Calculated properties

Formula & Symmetry & System & Theory & Remark & Calculated band gap [eV] & observed \\
\hline
Si$_{7}$C$_{3}$ & Imm2 & under 16 GPa pressure & DFT (r2SCAN) & - & 0.00 & - \\
Ca$_{2}$MgH$_{4}$Sb$_{2}$O$_{10}$ & P-1 & - & HSE06@PBE & - & 4.53 & - \\
Cd$_{4}$SbB$_{3}$O$_{10}$ & Cm & - & DFT (PBE) & - & 1.76 & - \\
Mo2S3Te & P3m1 & -4.5% biaxial strain in the (0001) plane & HSE06@PBE & - & 0.98 & - \\
Sb2AsClI2 & Pmc21 & - & HSE06@PBE & - & 0.83 & - \\
copper aluminum chloride (CuAlCl$_{4}$) & P2/m & +2.4% uniaxial strain parallel to [100] & hybrid DFT (HSE06) & - & 3.57 & unstrained CuAlCl4 (P-42c): optical gap = 4.39 eV (powder, diffuse reflectance) \\
lanthanum zinc silicide (LaZn$_{3}$Si$_{2}$) & P6/mmm & - & DFT (PBE) & - & 0.00 & - \\
SnGe2S3 & P3m1 & - & hybrid DFT (HSE06) & doubtful: the step to a band edge, which was taken from another method's bands, may not hold here & 0.00 & - \\